## IrGe in Pnma, #62
DFT (PBEsol) results
formation energy: -0.3 eV/atom
measured: formation enthalpy = -66.21 kJ/mol (direct synthesis calorimetry)

## KGaSnSe4 in I222, on the r2SCAN+rVV10 structure
HSE06 hybrid DFT results
theoretical band gap: 2.6 eV
measured: KGaSnSe4 (γ, cubic, Pa-3): band gap = 2.1 eV

## tetragonal Ru₂Ge₃
r2SCAN meta-GGA results
volume: 15 Å³/atom
measured: volume = 14.76 Å³/atom (diffraction)

## K₂WO₄ in C2/m, #12
HSE06+D3 results
theoretical band gap: 6.3 eV

## Mg3Al2Si3O12 in Ia-3d
HSE06 hybrid DFT results
remark: without LO-TO splitting
highest zone-center phonon frequency: 1075 cm-1

## HoB₂ in P6/mmm, #191
DFT (PBEsol) results
lattice constant a: 3.257 Å
lattice constant c: 3.796 Å
measured: a = 3.279, c = 3.811 Å (AlB2 type, X-ray powder diffraction)

## AgAsSe2 in R-3m
optB88-vdW results
volume: 22 Å³/atom
measured: volume = 22.54 Å³/atom (diffraction)

## rock-salt ScN in Fm-3m
HSEsol results
volume: 11 Å³/atom
measured: volume = 11.39 Å³/atom (diffraction)

## ErPt3 in Pm-3m
r2SCAN meta-GGA results
volume: 17 Å³/atom
measured: volume = 16.63 Å³/atom (diffraction)

## tenorite (CuO)
vdW-DF-cx results
remark: without LO-TO splitting
highest zone-center phonon frequency: 532 cm-1
measured: highest zone-centre phonon = 625 cm⁻¹ (monoclinic (tenorite), powder, 300 K, Raman spectroscopy)

## ZB GaAs
HSEsol results
theoretical band gap: 1.4 eV
measured: band gap = 1.5 eV (0 K)

## monoclinic Bi₂O₃
optB86b-vdW results
formation energy: -1.3 eV/atom
measured: formation enthalpy = -578 kJ/mol (298 K)

## TeCl₄ in C2/c, #15
PBE+D3 results
lattice constant a: 16.943 Å
lattice constant b: 10.543 Å
lattice constant c: 15.126 Å
cell angle β: 116.75 degrees

## LiIn in Fd-3m
HSEsol results
volume: 19 Å³/atom
measured: volume = 19.53 Å³/atom (diffraction)

## cubic GeTe in Fm-3m
revPBE results
formation energy: -0.1 eV/atom
measured: GeTe (R3m): formation enthalpy = -49.5 kJ/mol (powder, 298 K)

## ZrNiSn half-Heusler
DFT (PBE) results
formation energy: -0.7 eV/atom

## perovskite KZnF3 in Pm-3m
LAK results
isotropic shear modulus: 40.1 GPa
isotropic Young's modulus: 105 GPa
isotropic Poisson's ratio: 0.302
elastic constant C11: 152 GPa
elastic constant C12: 55.7 GPa
elastic constant C13: 55.7 GPa
measured: shear modulus = 39.2 GPa (Voigt average of measured elastic constants), Poisson's ratio = 0.289 (perovskite, 295 K, Hill average of measured single-crystal constants, ultrasonic pulse), C11 = 134.5 GPa, C12 = 52.7 GPa

## ZnWO₄ in P2/c, #13
revPBE+D3 results
bulk modulus: 142 GPa
measured: bulk modulus = 145 GPa (wolframite)

## CeCu2Si2 in I4/mmm
OFR2 results
isotropic shear modulus: 75.1 GPa
isotropic Young's modulus: 188 GPa
isotropic Poisson's ratio: 0.249
elastic constant C11: 224 GPa
elastic constant C12: 55.7 GPa
elastic constant C13: 89.9 GPa

## demicheleite-(I) (BiSI)
HSE06+D3 results
formation energy: -0.5 eV/atom
measured: formation enthalpy = -121.7 kJ/mol (powder, 298 K, EMF of concentration cells)

## Na₂Zn₃(SeO₃)₄ in C2/c, #15
r2SCANh results
volume: 14 Å³/atom
measured: volume = 14.16 Å³/atom (293 K, diffraction)

## PdCrO₂ in R-3m, #166
MS2, Reuss's bound, as under hydrostatic pressure results
bulk modulus: 177 GPa

## cubic Cs₂KMnF₆
r2SCAN+D3 results
bulk modulus: 41 GPa

## LiTi₂O₄ spinel
r2SCAN+D3 results
formation energy: -3.1 eV/atom